Simulation summary

Formula	Symmetry	Case	observed	Functional	Average volume per atom [Å^3/atom]
HfTiAl	No. 194	-	-	r2SCAN	18
calcium carbonate	No. 2	-	volume = 12.03 Å³/atom (295 K, diffraction)	r2SCAN+rVV10	12
Pd2SBr2	No. 141	-	-	r2SCAN+rVV10	29
K2Cd(N3)4	No. 82	-	-	r2SCAN	18
WMo2S4	No. 12	-	-	r2SCAN+rVV10	16
RbLa(O2)2	No. 140	nonmagnetic calculation	-	HSE06	19
KSnAs	P63mc	-	volume = 31.13 Å³/atom (diffraction)	r2SCAN	32
LiAgS	Cmme	-	-	r2SCAN	19
Tl2Mg3Te4	No. 134	-	-	r2SCAN+rVV10	33
AgTiO3	No. 57	-	-	r2SCAN	12
FeClF	No. 4	-	-	r2SCAN+U	16
lanthanum dioxide carbonate	No. 40	-	-	PBE	15